{"compound": "hexagonal ReO3", "space_group": "#191", "method": "r2SCAN meta-GGA", "ρ [g/cc]": 9.471, "average nearest-neighbor distance [angstrom]": 1.961, "unit-cell edge length a [angstrom]": 3.569, "c-axis lattice parameter [angstrom]": 3.722, "average Re-site bond length (8 nearest neighbors) [angstrom]": 2.011, "measured": "ReO3 (D0_9, Pm-3m): density 7.38 g/cm³"}
{"compound": "orthorhombic Mo2WCo5Ni4", "space_group": "#25", "system": "under 4 GPa", "method": "r2SCAN meta-GGA", "atomic volume [Å³/atom]": 11.3}
{"compound": "triclinic C9H9ClN2O2", "space_group": "#2", "system": "(001) plane strained biaxially by +0.8%", "method": "HSE06+D3(BJ)", "calculated smallest direct gap [eV]": 3.571, "direction-averaged hole mass m_h (harmonic mean) [mₑ]": 2.962, "elastic strain energy [meV per atom]": 0.056, "average in-plane stress (σ_xx + σ_yy)/2 (tensile > 0) [GPa]": 0.125}
{"compound": "Mg2PbZnTe4", "space_group": "Pm", "method": "GLLB-SC", "m_e* [mₑ]": 0.40}
{"compound": "orthorhombic SiO2", "space_group": "#40", "method": "HSE06 hybrid DFT", "calculated energy gap [eV]": 7.56, "measured": "SiO2 (phase not stated): band gap 9.0 eV (indirect)"}
{"compound": "FrLiHgS2", "space_group": "I-4m2", "method": "r2SCAN meta-GGA", "direction-averaged hole mass m_h (harmonic mean) [mₑ]": 0.617, "median optical transition energy [eV]": 6.090}
{"compound": "rhombohedral In2AsPO6", "space_group": "#160", "method": "r2SCAN meta-GGA", "heat of formation [eV/atom]": -1.66}
{"compound": "MnFe5Pt2", "space_group": "Pmmm", "method": "DFT (PBEsol)", "D(E) averaged from about 0.2 eV below to about 0.2 eV above E_F [states/eV per atom]": 0.969, "DOS spin polarization near E_F [%]": -30.40, "maximum spin magnetic moment on a single atom [μB]": 3.120}
{"compound": "zinc-blende SiGe", "system": "uniaxially strained by -2.4% along [001]", "method": "HSE06 hybrid DFT", "ρ [g/cc]": 3.954, "average nearest-neighbor distance [angstrom]": 2.395, "minimum first-shell distance around Si [angstrom]": 2.395, "first-shell Si bond distance (max.) [angstrom]": 2.395, "average lateral strain [%]": 0.663}
{"compound": "monoclinic GaSb3S3Te3", "space_group": "#6", "method": "HSE06+D3(BJ)", "remark": "doubtful: it includes the strain energy of another functional's geometry", "heat of formation [eV/atom]": -0.22}
{"compound": "ScIrAl", "space_group": "P-62m", "method": "HSE06 hybrid DFT", "remark": "doubtful: it includes the strain energy of another functional's geometry", "heat of formation [eV/atom]": -1.05}
{"compound": "monoclinic Mg4HgPbSe4Te2", "space_group": "#8", "method": "DD-RSH-CAM", "calculated smallest direct gap [eV]": 2.339}
{"compound": "In6Se5S", "space_group": "P3m1", "method": "rev-vdW-DF2", "atomic volume [Å³/atom]": 29.3}
{"compound": "Y2CoRu2", "space_group": "Immm", "method": "r2SCAN meta-GGA", "D(E) averaged from about 0.2 eV below to about 0.2 eV above E_F [states/eV per atom]": 0.578, "DOS spin polarization near E_F [%]": -10.42, "Voigt–Reuss–Hill shear modulus [GPa]": 37.95, "E_Hill [GPa]": 102.8, "maximum spin magnetic moment on a single atom [μB]": 1.747, "Poisson's ratio (Hill)": 0.354}
{"compound": "monoclinic C34H16", "space_group": "#14", "system": "(001) plane strained biaxially by -0.75%", "method": "r2SCAN+rVV10", "atomic volume [Å³/atom]": 8.9, "measured": "unstrained C34H16 (P21/c): volume 9.23 Å³/atom (100 K, diffraction)"}
{"compound": "tetragonal Pd5Cu", "space_group": "#123", "method": "DFT (PBEsol)", "atomic volume [Å³/atom]": 14.0}
{"compound": "orthorhombic NiMnO2F2", "space_group": "#65", "method": "RPA@r2SCAN", "remark": "not the ground state", "heat of formation [eV/atom]": -1.74}
{"compound": "CoAg2Cu2", "space_group": "I4/mmm", "method": "r2SCAN meta-GGA", "D(E) averaged from about 0.2 eV below to about 0.2 eV above E_F [states/eV per atom]": 0.393, "DOS spin polarization near E_F [%]": -27.79, "Voigt–Reuss–Hill shear modulus [GPa]": 40.63, "E_Hill [GPa]": 110.4, "single-crystal elastic constant C11 [GPa]": 188.6, "single-crystal elastic constant C12 [GPa]": 85.30}
{"compound": "NbMo5N3", "space_group": "P3m1", "method": "r2SCAN meta-GGA", "heat of formation [eV/atom]": -0.39}
{"compound": "orthorhombic La3LuCo4Sn2", "space_group": "#38", "method": "r2SCAN meta-GGA", "remark": "doubtful: it relaxed to a cell whose proportions differ from the given one's by over 8%", "atomic volume [Å³/atom]": 22.3}
{"compound": "Ba3V2O8", "space_group": "C2/m", "method": "DFT (PBEsol)", "remark": "doubtful: two programs disagree under PBEsol", "direction-averaged hole mass m_h (harmonic mean) [mₑ]": 2.186}
{"compound": "PdAg2F5", "space_group": "C2/m", "method": "r2SCAN meta-GGA", "remark": "doubtful: it includes the strain energy of another functional's geometry", "heat of formation [eV/atom]": -1.32}
{"compound": "EuPd5", "space_group": "F-43m", "method": "PET-OMat-S (machine-learned potential)", "lowest optical phonon frequency at Γ (imaginary shown as negative) [cm^-1]": 45.72}
{"compound": "trigonal NaHf2Cl6", "space_group": "#162", "method": "DFT (PBEsol)", "D(E) averaged from about 0.2 eV below to about 0.2 eV above E_F [states/eV per atom]": 0.807}
{"compound": "orthorhombic AgGaSe2", "space_group": "#31", "method": "PET-OMat-S (machine-learned potential)", "relative energy vs. I-42d ordering [meV per atom]": 72.95}
{"compound": "rhombohedral Bi4Se3Te3", "space_group": "#160", "system": "ε = +2.4% along [11-20], all other strain components zero", "method": "BEEF-vdW", "calculated smallest direct gap [eV]": 0.415}
{"compound": "trigonal PdNi6Cu2In3", "space_group": "#156", "method": "DFT (PBEsol)", "heat of formation [eV/atom]": -0.02}
{"compound": "orthorhombic Rb2GeClBr3", "space_group": "#71", "method": "r2SCAN meta-GGA", "energy at which optical absorption first reaches 10 per micrometre [eV]": 1.885, "refractive index at 589 nm": 2.151, "refractive index at 193 nm": 1.441, "imaginary refractive index (193 nm)": 0.565}
{"compound": "tetragonal Co4Cu5", "space_group": "#139", "method": "DFT (PBEsol)", "ρ [g/cc]": 9.362, "average nearest-neighbor distance [angstrom]": 2.465, "unit-cell edge length a [angstrom]": 7.429, "c-axis lattice parameter [angstrom]": 3.557, "average Co-site bond length (12 nearest neighbors) [angstrom]": 2.487}
{"compound": "Zr4Pt4SiGe3", "space_group": "Pm", "method": "PET-OMAD-S (machine-learned potential)", "heat of formation [eV/atom]": -1.11}
{"compound": "trigonal MgCdZn4Se6", "space_group": "#156", "method": "HSE06 hybrid DFT", "m_e* [mₑ]": 0.14}
{"compound": "trigonal Ga4P2AsSb", "space_group": "#156", "system": "(0001) plane strained biaxially by +1.5%", "method": "r2SCAN meta-GGA", "unit-cell edge length a [angstrom]": 4.059, "c-axis lattice parameter [angstrom]": 13.16, "ρ [g/cc]": 4.755, "average nearest-neighbor distance [angstrom]": 2.428, "minimum first-shell distance around P [angstrom]": 2.361, "first-shell P bond distance (max.) [angstrom]": 2.452}